Simulation summary

Formula & Symmetry & Case & Theory & Remark & Result & observed \\
\hline
Ta$_{6}$NiPt & Pm-3 & - & LDA & - & calculated band gap 0.00 eV & - \\
Ge5Si2C & P3m1 & +1.5% uniaxial strain along [11-20] & SevenNet-0 (machine-learned potential) & - & energy relative to the unstrained cell 0.774 meV/atom; uniaxial stress, positive in tension 0.883 GPa & - \\
Ta3TiW4 & P4/mmm & - & HSE06 & - & calculated band gap 0.00 eV & - \\
W3Ta2C5 & P-6m2 & - & r2SCAN & - & density of states within about 0.2 eV of the Fermi level 0.407 states/eV per atom & - \\
Ba3OS2 & P-3m1 & +1.6% uniaxial strain along [1-100] & HSE06 & - & volume 28.6 Å³ per atom & - \\
In6PBi4Sb & P3m1 & - & MS1 & - & formation energy -0.01 eV per atom & - \\
Fr2LuAgI6 & Fm-3m & - & r²SCAN+SOC & - & electron effective mass 0.24 electron masses & - \\
Hf2PtPd & P4/mmm & - & LDA & - & volume 17.3 Å³ per atom & - \\
ZrPtSi & Pnma & - & M06-SX & - & calculated band gap 0.00 eV & - \\
ordered Cs$_{0.2}$K$_{0.8}$H & C2/m & - & GW (G0W0@PBEsol) & - & calculated smallest direct gap 5.093 eV & - \\
Rb$_{2}$Pt & Fm-3m & at the lattice parameters of Cs$_{2}$Pt & LC-ωPBE & - & calculated smallest direct gap 6.163 eV & - \\
TaNb$_{5}$As$_{2}$P$_{4}$ & Imm2 & -3% (001) biaxial strain, out-of-plane dimension fixed & PBEsol & - & lowest optical phonon at the zone centre (negative if imaginary) 61.60 cm⁻¹ & - \\
ordered Hf$_{0.5}$Ti$_{0.5}$SnC$_{2}$ & P3m1 & (11-20) biaxial strain, ε = -1% & PBEsol & - & energy relative to the unstrained cell 2.471 meV/atom; mean in-plane stress, positive in tension -2.598 GPa & - \\
CoFBr & P2$_{1}$/m & at the lattice parameters of CoFCl & r2SCAN & - & magnetic moment 1.00 μB per atom & - \\
Hf$_{2}$C & P-31m & - & PET-OMAD-S (machine-learned potential) & - & formation energy -0.67 eV per atom & - \\
Sn$_{8}$PbSi & I-4 & at the lattice parameters of Sn$_{8}$GeSi & PBEsol & - & lowest optical phonon at the zone centre (negative if imaginary) 38.75 cm⁻¹ & - \\
ordered InSbS$_{1.5}$Se$_{1.5}$ & R3m & (0001) biaxial strain, ε = +1% & r²SCAN+D3(BJ) & - & lattice constant a 3.974 Å; lattice constant c 54.99 Å; density 5.341 g/cm³; mean distance to the nearest neighbour 2.691 Å; shortest distance from Sb to its first shell of neighbours 2.661 Å; longest distance from Sb to its first shell of neighbours 2.987 Å & - \\
Mn$_{2}$CrSn & F-43m & - & r2SCAN & - & density 6.843 g/cm³; mean distance to the nearest neighbour 2.807 Å; lattice constant a 6.482 Å; mean distance from the Cr site to its 8 nearest neighbours 2.807 Å & - \\
Ta2WGe2Si4 & C222 & - & PBEsol & - & electron-phonon coupling constant λ 0.219; electrons' mean free path at 300 K 12.88 nm & - \\
ordered Ga$_{0.5}$Al$_{0.5}$N & Pmm2 & - & r2SCAN & - & volume 10.9 Å³ per atom & - \\
Ca$_{2}$SbN$_{3}$ & C2/c & - & PBEsol & - & calculated smallest direct gap 1.297 eV & - \\
ordered Sn$_{0.25}$Ge$_{0.75}$ & P-4m2 & +1% (001) biaxial strain, out-of-plane dimension fixed & HSE06 & - & calculated band gap 0.00 eV & - \\
Ti$_{5}$C$_{2}$N$_{3}$ & P-6m2 & - & OFR2 & - & volume 10.1 Å³ per atom & - \\
RhCu$_{4}$Al$_{3}$ & P3m1 & - & PBEsol & - & phonon-limited resistivity at 300 K 12.4 μΩ cm & - \\
IrAgCuGa & F-43m & - & MS0 & - & formation energy -0.05 eV per atom & - \\
NbIr$_{2}$Ga & I4/mmm & - & r2SCAN & - & density 15.12 g/cm³; mean distance to the nearest neighbour 2.738 Å; lattice constant a 4.018 Å; lattice constant c 7.442 Å; mean distance from the Nb site to its 12 nearest neighbours 2.772 Å & - \\
Li3TaO4 & C2/m & - & HISS & - & volume 9.3 Å³ per atom & Li3TaO4 (C2/c): volume 9.39 Å³/atom (diffraction) \\
Ca2SnSe2S & Imm2 & - & r2SCAN & without LO-TO splitting & highest zone-center phonon 213 cm⁻¹ & - \\
ordered In$_{0.25}$Ga$_{0.5}$Al$_{0.25}$As & I-42m & - & revM06 & - & calculated band gap 2.82 eV & - \\
AgAl$_{5}$ & C2/m & - & PBEsol & - & volume 16.2 Å³ per atom & - \\
diindium pentatelluride (In$_{2}$Te$_{5}$) & I4/m & - & PET-OMAD-S (machine-learned potential) & - & volume 33.1 Å³ per atom & In2Te5 (C2/c): volume 35.19 Å³/atom (diffraction) \\
In$_{4}$BiSb$_{3}$ & P-43m & +2.4% strain applied along the [001] axis & optB88-vdW & without LO-TO splitting & highest zone-center phonon 156 cm⁻¹ & - \\